Calculated properties

GGA-PBE gives lead calcium hafnium oxide (PbCaHf2O6) [P4/mmm, No. 123] (remark: doubtful: it includes the strain energy of another functional's geometry) an enthalpy of formation of -2.94 eV/atom.
MACE-MPA-0 (machine-learned potential) predicts that magnesium copper oxide (MgCuO2) [P-6m2, No. 187] (P3m1 order with 50% unlike pairs) has an energy difference ΔE with respect to the P3m1 arrangement having 25% dissimilar-atom pairs of -48.95 meV per atom.
AM05 gives TiNbPt4Al2 [P4/mmm] an average volume per atom of 15.0 Å³/atom.
r2SCAN meta-GGA gives In4AlP3Sb2 [Cm, No. 8] (remark: doubtful: it includes the strain energy of another functional's geometry) an enthalpy of formation of -0.32 eV/atom.
r2SCAN meta-GGA predicts that gallium aluminum antimonide (Ga2AlSb3) [P3m1, No. 156] has an average volume per atom of 29.0 Å³/atom.
HSE06 hybrid DFT predicts that Ge2Sb2S5 [P-3m1, No. 164] has a calculated E_g (direct) of 0.693 eV.
PET-OMAD-S (machine-learned potential) gives Zn5S4Te [I-4m2, No. 119] (+1% biaxial strain in the (001) plane) an E(ε) − E(0) of 1.077 meV per atom and a mean in-plane stress σ_∥ (positive = tensile) of 0.818 GPa.
GGA-PBEsol gives niobium zirconium oxide (Nb2ZrO6) [Immm, No. 71] (-0.75% biaxial strain in the (001) plane) an average DOS within approximately ±0.2 eV of the Fermi level of 0.989 states/eV per atom.
GGA-PBE gives cadmium chromium oxide (Cd2CrO4) [I4/mmm, No. 139] an enthalpy of formation of -1.23 eV/atom.
GGA-PBE predicts that stannite-type Cu2ZnSnS4 has an average volume per atom of 20.4 Å³/atom. Experiment gives Cu2ZnSnS4 (I-4) a volume of 20.02 Å³/atom (293 K, diffraction).
GGA-PBE gives InGaPAs [Pmm2] a wavenumber of the lowest-lying optical phonon at the Brillouin zone centre (negative if imaginary) of 67.73 cm^-1.
MACE-MPA-0 (machine-learned potential) gives austenite (Fe) (remark: not the ground state) an incompressibility of 63 GPa. When it is measured, the bulk modulus is 127 GPa (fcc, zero-pressure value from linear pressure fit, synchrotron X-ray diffraction).
r2SCAN meta-GGA predicts that a 2D sheet of titanium tin tungsten selenide (Ti2Sn2WSe10) has an E_vac − E_F of 5.57 eV.
DFT-LDA predicts that BaSrTi2O6 [P4/mmm] has a cell length a of 5.529 Å, a c-axis lattice parameter of 3.903 Å, a density ρ of 5.798 g cm⁻³, an average nearest-neighbor distance of 2.113 Å, a min. Sr–1NN distance of 2.739 Å and a maximum first-shell bond length around strontium of 2.765 Å.
GGA-PBE predicts that In2SiO5 [Pnma, No. 62] has a reciprocal of the direction-averaged inverse hole effective mass of 3.808 m0.
PET-OMAD-S+D3(BJ) (machine-learned potential) predicts that HfZrS2Se2 [P-3m1, No. 164] (+1% biaxial strain in the (0001) plane) has an E(ε) − E(0) of 1.752 meV per atom and a mean in-plane stress σ_∥ (positive = tensile) of 1.317 GPa.
r2SCAN meta-GGA predicts that bismuth ruthenium iron oxide (Bi2RuFeO6) [R3, No. 146] (-1% biaxial strain in the (0001) plane) (remark: doubtful: the average over energy may be far from the value at the Fermi level itself, and can even change the other way) has an average DOS within approximately ±0.2 eV of the Fermi level of 0.577 states/eV per atom.
DFT-LDA gives tantalum niobium nitride (Ta2NbN3) [R32, No. 155] (remark: doubtful: differences from other cells or methods may come from unequal k-meshes, smearings or other settings) a wavenumber of the lowest-lying optical phonon at the Brillouin zone centre (negative if imaginary) of 224.3 cm^-1.
rSCAN gives yttrium niobium oxide (YNbO4) [P-4m2, No. 115] (remark: doubtful: it includes the strain energy of another functional's geometry) an enthalpy of formation of -3.25 eV/atom.
revTPSS predicts that strontium hafnium titanium oxide (Sr2HfTiO6) [P4/mmm, No. 123] (remark: doubtful) has an average electron effective mass of 0.66 m0.
GGA-PBE gives Y2O2Te [I4/mmm, No. 139] a density ρ of 5.776 g cm⁻³, an average nearest-neighbor distance of 2.489 Å, a cell length a of 3.938 Å, a c-axis lattice parameter of 12.51 Å and a mean distance d_avg of the 4 nearest atoms from the Y site of 2.248 Å.
PET-OMat-S (machine-learned potential) predicts that GaAl2As2Sb [P3m1, No. 156] has an enthalpy of formation of -0.30 eV/atom.
GGA-PBEsol gives a 2D sheet of AlNbAs2Br2 (remark: doubtful) an electron affinity (EA) of 4.92 eV.
revPBE+D3(BJ)-ATM gives h-ScN [P63/mmc] a wavenumber of the lowest-lying optical phonon at the Brillouin zone centre (negative if imaginary) of 247.8 cm^-1.